First-principles data

At the PBEsol level, monoclinic Mg2GeSiN4 in P2_1, monoclinic shows a volume of 11.2 A^3/atom. According to PBE, diamond cubic Si in Fd-3m has a volume of 20.4 A^3/atom. As measured, it has a volume of 20.02 Å³/atom (298 K, diffraction). According to rev-vdW-DF2, monoclinic ordered GeSe0.5Te0.5 in P2_1/m, monoclinic has a volume of 25.6 A^3/atom. At the PBEsol level, Cs2SnBrCl5 in I4mm shows a volume of 31.6 A^3/atom. At the PBEsol level, orthorhombic SrZnO2 in Pnma, orthorhombic shows a volume of 13.5 A^3/atom. In experiments on it, the volume is 13.90 Å³/atom (diffraction). According to PBE, CdZn3Se2Te2 in Cmm2 has a volume of 28.0 A^3/atom. According to MACE-MPA-0 (machine-learned potential), tetragonal SrMgSnZrO6 in I-4, tetragonal has a volume of 13.1 A^3/atom. According to PBE+D3(BJ), 3R-TaS2 has a volume of 18.7 A^3/atom. Measurements on TaS2 (Fmm2) find a volume of 35.06 Å³/atom (diffraction). According to MACE-MPA-0 (machine-learned potential), trigonal ZrSiC2 in P3m1, trigonal has a volume of 13.6 A^3/atom. According to PBE, tetragonal SnPbTe2 in P4/mmm, tetragonal has a volume of 34.1 A^3/atom. According to PET-OMat-S+D3(BJ) (machine-learned potential), Bi2Sb4Se2Te7 in C2/m has a volume of 31.3 A^3/atom. According to MACE-MPA-0+D3(BJ) (machine-learned potential), monoclinic ordered Al1.5Ga0.5O3 in Cm, monoclinic has a volume of 9.7 A^3/atom.